Computed values

PBE0 gives layered perovskite La2Ti2O7 (space group P21) a static dielectric constant ε0 of 55.5. When it is measured, the static permittivity is 60 (perovskite layer, ceramic). LDA predicts that LiBaF3 (space group Pm-3m) has a static dielectric constant ε0 of 12.8. In experiments on it, the static permittivity is 11.71 (cubic). HSEsol gives hexagonal perovskite Ba5Nb4O15 a static dielectric constant ε0 of 56.8. Experimentally, it has a static permittivity of 38.4 (polycrystal, microwave TE011 resonance). r2SCAN predicts that scheelite-type BaWO4 (space group I41/a) has a static dielectric constant ε0 of 8.7. As measured, it has a static permittivity of 8.4 (powder, microwave permittivity measurement).